Simulation summary

Task: estimate the PBEsol result for layered perovskite MgK2F4.
Answer: V/N 14.7 Å^3/atom

Q: What does vdW-DF2 give for WTe2 [R3m]?
A: The V/N is 30.2 Å^3/atom.

Task: estimate the LDA result for L12 Pd3Ti (uniaxial strain ∥ [001]: +0.8%).
Answer: V/N 14.2 Å^3/atom
Measurements on unstrained Pd3Ti (Pm-3m) find a volume of 13.94 Å³/atom (diffraction).

Task: estimate the r2SCAN result for antifluorite K2Te (biaxial ε∥ = -1%, (001) plane).
Answer: V/N 45.2 Å^3/atom
As measured, unstrained K2Te (Fm-3m) has a volume of 45.15 Å³/atom (diffraction).

Q: What does WC give for O3-RhNaO2 (biaxial ε∥ = -1.5%, (0001) plane)?
A: The V/N is 10.7 Å^3/atom.
Measurements on unstrained RhNaO2 (R-3m) find a volume of 10.75 Å³/atom (diffraction).

Q: What does PBEsol give for Au?
A: The V/N is 17.0 Å^3/atom.
Experiment gives it a volume of 16.96 Å³/atom (diffraction).

Task: estimate the PBEsol result for rock-salt SnAs [Fm-3m].
Answer: V/N 23.3 Å^3/atom

Q: What does non-SCC DFTB (tight binding) give for c-BN (biaxial ε∥ = -2%, (001) plane)?
A: The V/N is 6.1 Å^3/atom.
Measurements on unstrained BN (F-43m) find a volume of 5.91 Å³/atom (diffraction).

Q: What does LDA give for B2 IrY?
A: The V/N is 18.9 Å^3/atom.
When it is measured, the volume is 19.65 Å³/atom (diffraction).

Task: estimate the rigid-ion Morse (force field) result for anatase TiO2 [I41/amd].
Answer: V/N 11.4 Å^3/atom
When it is measured, the volume is 11.35 Å³/atom (298 K, diffraction).

Q: What does PBEsol give for anatase-type SnO2 [I41/amd]?
A: The V/N is 13.8 Å^3/atom.
Experiment gives SnO2 (P42/mnm) a volume of 11.92 Å³/atom (diffraction).

Task: estimate the PET-OMAD-S (machine-learned potential) result for zinc-blende CdSe [F-43m] (biaxial ε∥ = -0.5%, (001) plane).
Answer: V/N 28.1 Å^3/atom
Experiment gives unstrained CdSe (P63mc) a volume of 28.05 Å³/atom (diffraction).

Task: estimate the PBEsol result for zinc-blende CdS [F-43m] (biaxial ε∥ = -3.6%, (001) plane).
Answer: V/N 24.2 Å^3/atom
Measurements on unstrained CdS (F-43m) find a volume of 24.81 Å³/atom (diffraction).

Q: What does MEAM (force field) give for 3C-SiC (biaxial ε∥ = +2%, (110) plane)?
A: The V/N is 10.6 Å^3/atom.
Experiment gives unstrained SiC (F-43m) a volume of 10.35 Å³/atom (diffraction).

Task: estimate the AM05 result for GaN.
Answer: V/N 11.5 Å^3/atom
In the lab, it shows a volume of 11.52 Å³/atom (diffraction).

Q: What does LDA give for rock-salt PbSe [Fm-3m]?
A: The V/N is 27.5 Å^3/atom.
In the lab, it shows a volume of 28.45 Å³/atom (120 K, diffraction).